Computed values

Within DFT (PBE), the MoSiC₂ (112̄0) surface (space group P3m1) (9.4 Å thick) is found to have a surface energy per unit area of 1.9 J/m². Within DFT (PBEsol), Ti5Si3C (space group P63/mcm) is found to have a cell parameter a of 7.407 Å and a cell length c of 5.104 Å. Within SevenNet-l3i5 (machine-learned potential), the PbAu₂BaO₄ (010) surface (space group C2/m) (5.7 Å thick) is found to have a surface energy per unit area of 0.3 J/m². Within hybrid DFT (HSE06), orthorhombic ZrSrO₃ (space group Pnma) is found to have a calculated band gap of 5.2 eV. Within DFT (PBEsol), the Au₂Ba (112̄0) surface (space group P6/mmm) (7.2 Å thick) is found to have an E_vac − EF of 3.3 eV. the RhLaSi₃ (100) surface (space group I4mm) (8.5 Å thick) was studied in DFT (r2SCAN), where its E_vac − EF equals 4.0 eV. Within EAM (force field), the Co₃Fe (112̄0) surface (space group P6̄m2) (4.9 Å thick) is found to have a surface energy per unit area of 2.2 J/m². the MnP-type NiSi (001) surface (space group Pnma) (8.2 Å thick) was studied in DFT (LDA), where its surface energy per unit area equals 2.2 J/m². Within DFT (PBE), cubic perovskite AlYO₃ is found to have a mean atomic volume of 10 A^3/atom. Measurements on AlYO3 (P63/mmc) find a volume of 12.34 Å³/atom (diffraction). A neutral interstitial lithium atom in ordered Sc₀.₈Al₀.₂N (space group R3̄m) (40-atom host supercell, chemical potentials taken from the elemental phases) was studied in DFT (r2SCAN) (remark: doubtful: it includes the strain energy of another functional's geometry), where its defect formation enthalpy ΔHf equals 2.1 eV. Within HSE06@PBE, the ordered In₀.₂Ga₀.₈P (010) surface (space group Cm) (7.8 Å thick) is found to have a calculated band gap of 1.9 eV. Co4Pd (space group Immm) was studied in EAM (force field), where its GH equals 54.82 GPa and its E_VRH equals 148.9 GPa. Within DFT (PBEsol), the ordered Ta₀.₂Nb₀.₈N (001) surface (space group I4/m) (6.5 Å thick) is found to have a calculated band gap of 0.0 eV. Within revTPSS, the fluorite CdF₂ (111) surface (space group Fm3̄m) (12.5 Å thick) is found to have an IP of 8.2 eV. In experiments on CdF2 (Fm-3m), the ionisation energy is 11.7 eV (photoemission threshold, Ar-sputtered and annealed surface, UPS). A sheet of ZrSnSe2Te2 (space group Pm) (1 layer) was studied in DFT (PBE), where its electronic DOS in a window of about ±0.2 eV centered on the Fermi energy equals 0.254 states/eV per atom. the B1 PbTe (110) surface (6.9 Å thick) was studied in DFT (PBEsol), where its surface energy per unit area equals 0.5 J/m². the In₂Sc₂YN₅ (010) surface (space group Imm2) (4.6 Å thick) was studied in PBEsol0, where its calculated band gap equals 2.6 eV. Within rVV10, a neutral Ge vacancy (site 1 of 4) in Ge4S2SeTe (space group Pm) (32-atom cell, from the pure elements) is found to have a defect formation enthalpy ΔHf of 1.0 eV. Within PBE+D3(BJ), ordered In₀.₅Ga₀.₅Se (space group P3m1) is found to have a calculated minimum direct band gap of 0.348 eV. the NaHS (110) surface (space group P2₁/m) (8.7 Å thick) was studied in DFT (r2SCAN), where its IP equals 5.3 eV. Within r2SCANh, ordered Ga₀.₂₅Sc₀.₇₅N (space group Cmmm) is found to have a calculated band gap of 1.6 eV. the ordered MgSn₀.₅Si₀.₅N₂ (100) surface (space group I4̄) (11.8 Å thick) was studied in hybrid DFT (HSE06), where its CBM depth below vacuum equals 5.1 eV. Within MACE-MPA-0 (machine-learned potential), W₃Fe (space group Fm3̄m) is found to have a mean atomic volume of 15 A^3/atom. Within DFT (PBE), the rutile VO₂ (100) surface (9.2 Å thick) is found to have an E_vac − EF of 5.8 eV. When VO2 (P21/c) is measured, the work function is 4.81 eV.